1. L12 ZrAl$_3$(111) [Pm$\bar{3}$m]: r²SCAN WF 4.39 eV; vs experimental value: ZrAl3 (phase not stated): work function 3.31 eV (1400 K, approximate)
2. Zn2SnSiN4 [Pna21], (110) surface: r²SCAN+rVV10 E$_{vac}$ − E$_{VBM}$ 5.62 eV
3. NaLi2Sc6W9Mo4 [P4/mmm]: r²SCAN (remark: the magnetic order is undecided) net magnetic moment μ 0.13 μB per atom
4. AgInGeS4 [No. 33], (010)-oriented surface: r²SCAN surface energy σ 0.27 J/m²
5. Lu2Zn4HfO4S5 [I-4m2]: r²SCAN calculated minimum direct band gap 3.11 eV
6. FeAl5B3As8O32(AsO4) [C2]: r²SCAN+U elastic shear modulus 33 GPa, Young's modulus 81 GPa
7. Y$_2$MgGeO$_6$(010) [P2$_1$/c], against: Si: HSE06, as a correction to r²SCAN ionisation energy calculated with HSE06 7.77 eV, HSE06 electron affinity 1.06 eV
8. YSc3O6 [Ia-3]: r²SCAN with spin-orbit coupling, ΔSCF scaled to measurement position of the A absorption band of Bi³⁺ 3.24 eV
9. NaTi$_2$Ta$_2$N$_5$ [C2/m]: PBEsol calculated band gap 0.00 eV
10. LaMn$_3$Fe$_4$O$_{12}$ [Im$\bar{3}$]: r²SCAN+U elastic shear modulus 101 GPa, Young's modulus 260 GPa
11. ZnSc2Se4 [Pnma]: r²SCANh calculated minimum direct band gap 2.11 eV, calculated band-gap energy (incl. SOC) 1.97 eV, density 4.71 g/cc, decomposition energy ΔE$_d$ (compound minus competing phases) 35 meV per atom; vs experimental value: ZnSc2Se4 (Fd-3m): band gap 1.35 eV (powder, diffuse reflectance)
12. Sc$_2$ZrPb$_3$B$_4$ [P$\bar{6}$m2]: r²SCAN V/N 16.7 Å3/atom
13. K2ZnB2O5 [C2/c]: r²SCAN, with faces that a learned potential relaxed and DFT didn't 5 nm particle formation energy from slabs optimized with a machine learning potential rather than DFT -2.226 eV/atom
14. cubic pyrochlore Ca$_2$Ta$_2$O$_7$: HSE06 V/N 12.9 Å3/atom; vs experimental value: volume 12.67 Å³/atom (diffraction)
15. K$_3$MoO$_5$ [C2/c]: r²SCAN+U E$_f$ -1.90 eV/atom
16. Mo$_{16}$Ru$_{19}$Ir$_{18}$Zn$_{27}$ [Amm2]: r²SCAN density 12.78 g/cc, decomposition energy ΔE$_d$ (compound minus competing phases) 41 meV per atom
17. MgNiAl6V8O32 [P1]: r²SCAN+rVV10 density 3.41 g/cc, decomposition energy ΔE$_d$ (compound minus competing phases) 129 meV per atom, cohesive energy 5.94 eV/atom
18. NbCuAg [P-6m2], (10-11) surface: r²SCAN surface energy σ 1.75 J/m²
19. SnGe4O(AsO4)6 [R-3]: r²SCAN+rVV10 splitting between the lowest and next conduction bands at the conduction band minimum 1.88 eV, smallest separation ΔE$_{min}$ to the next band for near-edge hole states 0.00 eV, lowest hole effective mass in any crystal direction 3.80 m_0, hole effective mass in the heaviest direction 8.29 m_0, depth of the highest opposite-spin valence state below the valence band maximum 0.00 eV, separation ΔE between the top valence band and the next lower band at the hole band edge 0.00 eV
20. SrNiO$_3$ [R$\bar{3}$m]: r²SCAN+U elastic shear modulus 56 GPa, Young's modulus 145 GPa
21. FePd13 [C2/m], (110) surface: RPBE energy of hydrogen adsorption with the revised Perdew–Burke–Ernzerhof (RPBE) functional -0.44 eV, *CO adsorption energy ΔE from RPBE -1.60 eV, DFT-RPBE adsorption energy of atomic hydrogen minus that of CO 1.16 eV
22. GaAlO$_3$(10$\bar{1}$) [P2$_1$/c], slab: large: the study of adsorption in HSE06+D4 (starting from r²SCAN's structures) energy of adsorption of OH from the D4-corrected HSE06 hybrid functional 1.33 eV
23. Cu3HfTa3O11 [R-3c], ion: O, by: vacancy, directions: 1: r²SCAN+U (on a learned potential's structures, which DFT didn't relax again where its forces were small, with any size correction from that potential's own relaxations) (remark: here with no correction for the supercell's size) migration energy for vacancy-mediated O diffusion along the most favorable pathway 0.23 eV
24. Hf$_2$N$_3$H$_2$ [C2/m]: r²SCAN+D4 E$_f$ -1.21 eV/atom
25. NaSrGaO3 [Pna21]: r²SCAN elastic shear modulus 32 GPa, Young's modulus 84 GPa
26. LiMgFeCr2NbO8 [C2/m], (001) surface: RPBE energy of oxygen adsorption with the revised Perdew–Burke–Ernzerhof (RPBE) functional 0.68 eV, *CO adsorption energy ΔE from RPBE -1.27 eV, DFT-RPBE adsorption energy of atomic oxygen minus that of CO 1.95 eV
27. Ba$_6$CaNi$_2$W$_3$O$_{18}$ [I4/m]: r²SCAN density 7.35 g/cc, decomposition energy ΔE$_d$ (compound minus competing phases) 12 meV per atom, cohesive energy 6.05 eV/atom
28. Ti3PtN [Pm-3m], (210) surface: r²SCAN surface energy σ 2.54 J/m²
29. NaCdAlF$_6$ [P6$_3$22]: r²SCAN+rVV10 elastic shear modulus 31 GPa, Young's modulus 82 GPa
30. Zr$_{12}$As$_{13}$ [P$\bar{3}$m1]: r²SCAN net magnetic moment μ 0.00 μB per atom
31. FeIn$_2$ [P4/mmm]: r²SCAN maximum on-site magnetic moment 2.74 μB, spontaneous magnetization 0.00 T, magnitude of the spin polarization at the Fermi level 0.00 %, ferromagnetic stabilization energy relative to the lowest competing magnetic order -65.1 meV per magnetic atom
32. CdGa35N36 [P3m1]: r²SCAN E$_f$ -0.60 eV/atom